Simulation summary

DD-r²SCANH gives monoclinic TlGaSSe (C2/m, #12) (+3% strain applied along the [100] axis) a calculated E_g (direct) of 1.337 eV.
RS-DDH+SOC predicts that SrPbHf2O6 (Imm2) has a calculated E_g (direct) of 4.777 eV.
HSE06 gives YScIn2N4 (R-3m) a calculated E_g (direct) of 2.964 eV.
HSE06 predicts that Rb2MgO2 (Ibam) has a calculated E_g (direct) of 4.301 eV, a direction-averaged hole mass m_h (harmonic mean) of 2.074 m0, a G_VRH of 13.05 GPa, a Young's modulus (Voigt–Reuss–Hill average) of 35.20 GPa, a polycrystalline Poisson's ratio ν (Hill average) of 0.349 and a polycrystalline P-wave velocity of 3.778 km/s.
TASK gives Cs2Al2P2S (C2/m) a calculated E_g (direct) of 3.227 eV.
PBEsol+D3(BJ) predicts that cubic cuprous oxide (Pn-3m, #224) (-1.5% strain applied along the [110] axis) has a calculated E_g (direct) of 0.500 eV. Experimentally, unstrained Cu2O (cuprite, Pn-3m) has a band gap of 2.1 eV.
LDA predicts that rhombohedral InScZnO₄ (R3m, #160) has a calculated E_g (direct) of 1.782 eV.
MN15-L predicts that BaPbS2 (Pm) (on the lattice of BaSnS2) has a calculated E_g (direct) of 1.795 eV.
HSE12 gives CdSe (Fm-3m) (-2% biaxial strain in the (001) plane) (remark: doubtful) a calculated E_g (direct) of 2.350 eV. Experiment gives unstrained CdSe (hexagonal, P63mc) a band gap of 1.74 eV.
r²SCAN+D3(BJ)-ATM predicts that monoclinic CH₅NO₂ (Pc, #7) (at p = 4 GPa) has a calculated E_g (direct) of 4.516 eV.
HISS predicts that orthorhombic ordered Al₁.₅Ga₀.₅CO (Fmm2, #42) (-1.6% strain applied along the [010] axis) has a calculated E_g (direct) of 2.861 eV, a strain energy of 2.342 meV atom⁻¹ and an axial stress under uniaxial loading (tensile positive) of -4.192 GPa.
B3LYP predicts that kesterite-type CZTSe (biaxial ε_∥ = +1%, (100) plane) has a calculated E_g (direct) of 1.003 eV. In the lab, unstrained Cu2ZnSnSe4 (I-4) shows a band gap of 1.0 eV (direct).
evGW0@r²SCAN gives monoclinic scandium niobate (C2/m, #12) (biaxial ε_∥ = +2.4%, (001) plane) a calculated E_g (direct) of 5.908 eV. Experiment gives unstrained ScNbO4 (monoclinic wolframite-type, P2/c) a band gap of 4.8 eV (powder, UV-vis diffuse reflectance).
HSE06 predicts that tetragonal RbScO₂ (P4/nmm, #129) has a calculated E_g (direct) of 5.171 eV.
HSE06 predicts that orthorhombic YSc₂GaN₄ (Cmmm, #65) (biaxial ε_∥ = -2.4%, (001) plane) has a calculated E_g (direct) of 1.364 eV.
PBEsol predicts that rhombohedral SrPbS₂ (R-3m, #166) has a calculated E_g (direct) of 1.647 eV.
DD-RSH-CAM+SOC gives rhombohedral PbTl₂Se₂O₈ (R-3m, #166) a calculated E_g (direct) of 6.026 eV.
PBEsol predicts that tetragonal K₂HgSnSe₄ (I-42m, #121) (at p = 1 GPa) has a calculated E_g (direct) of 1.576 eV.
WC predicts that monoclinic InAl₂GaBAs₅ (Cm, #8) has a calculated E_g (direct) of 0.663 eV.
HSE06 gives orthorhombic MgSn₂O₃ (Pmm2, #25) a calculated E_g (direct) of 1.318 eV.
HSEsol gives orthorhombic ordered HgSe₀.₇₅S₀.₂₅ (Amm2, #38) (at p = 4 GPa) a calculated E_g (direct) of 0.203 eV.
HISS+SOC predicts that rhombohedral ordered Cd₀.₆Mg₀.₄S₀.₈Te₀.₂ (R3m, #160) has a calculated E_g (direct) of 1.483 eV.
HSE06+D3(BJ) gives InGaO3 (Cmc21) a calculated E_g (direct) of 3.487 eV. In experiments on InGaO3 (β-Ga2O3 type, C2/m), the band gap is 3.3 eV (approximate).
HSE06 gives rhombohedral ordered GaP₀.₅Sb₀.₅ (R3m, #160) (biaxial ε_∥ = +1.2%, (0001) plane) a calculated E_g (direct) of 0.233 eV, a strain energy of 3.219 meV atom⁻¹ and a mean biaxial stress (tension positive) of 1.719 GPa.
HSE06 gives orthorhombic AlB₄N₅ (Imm2, #44) (biaxial ε_∥ = +2%, (001) plane) a calculated E_g (direct) of 4.615 eV.
rSCAN gives trigonal CsRhSe₂ (P-3m1, #164) a calculated E_g (direct) of 1.309 eV.
mTASK predicts that InGa6P4Sb3 (Cm) has a calculated E_g (direct) of 0.907 eV.
rev-vdW-DF2 predicts that orthorhombic ordered In₀.₇₅Al₀.₂₅P₀.₅Sb₀.₅ (Cmm2, #35) (remark: doubtful: the gap is so narrow that the bands may be crossed or inverted) has a calculated E_g (direct) of 0.035 eV.
r2SCAN gives tetragonal ordered Cd₀.₂₅Zn₀.₇₅Te (P-4m2, #115) (biaxial ε_∥ = +0.8%, (001) plane) a calculated E_g (direct) of 1.529 eV.
evGW0@PBEsol gives cubic antiperovskite Mg₃NSb (at p = 6 GPa) a calculated E_g (direct) of 1.621 eV. In the lab, Mg3NSb (Pm-3m) shows a smallest direct gap of 1.3 eV (film, 295 K, optical absorption onset).
HSE06 predicts that BeCd3S2Te2 (R3m) has a calculated E_g (direct) of 1.006 eV.
HSE06 predicts that monoclinic CuAg₂C₃N₃S₃ (Cm, #8) ((001) plane strained biaxially by +3.6%, remaining dimensions unchanged) has a calculated E_g (direct) of 3.505 eV, a strain energy of 7.762 meV atom⁻¹ and a mean biaxial stress (tension positive) of 1.451 GPa.